1. Ru₃Co₃Pt₂Ni₂ [#99]: DFT (PBEsol) volume 12 Å³/atom
2. bcc Sb, at 2 GPa: DFT (PBEsol) volume 25 Å³/atom [measured: Sb (R-3m) at ambient pressure: volume = 30.21 Å³/atom (299 K, diffraction)]
3. Hg₈SeTe₇ [#25]: HSE06 hybrid DFT volume 35 Å³/atom
4. Pd₃Hg₄ [#71]: DFT (PBEsol) volume 18 Å³/atom